| formula | symmetry | case | method | remark | net moment [μB/atom] | experiment |
|---|---|---|---|---|---|---|
| Fe1 Ni1 Pt1 | #107 | +1.6% (110) biaxial strain | MS1 | - | 1.35 | - |
| F6 Ni1 Pb2 | #147 | using the Sn2NiF6 cell parameters | rVV10+SOC | - | 0.22 | - |
| Co1 Mn1 O3 | #146 | using the CoNbO3 cell parameters | SOGGA | - | 0.60 | unstrained Co1 Mn1 O3 (ilmenite, R-3): saturation moment per atom = 0.144 μB (extrapolated to 0 K and infinite field) |
| Cr1 F5 Li2 O1 | #8 | - | vdW-DF-cx | - | 0.11 | - |
| KRbCrH5 | Pmmm | - | GGA-PBEsol | not the ground state | 0.38 | - |
| Au4 Cr1 | #12 | +3% (001) biaxial strain | vdW-DF-C09 | - | 0.00 | - |
| MoF3 | R-3c | - | HSE | not the ground state | 0.75 | - |
| D019 Fe3Sn | P63/mmc | +1.8% shear strain between [11-20] and [0001] | HISS | - | 2.22 | Fe3Sn (P63/mmc): net moment = 1.7 μB/atom (at 2 K, by SQUID magnetometry, on a single crystal) |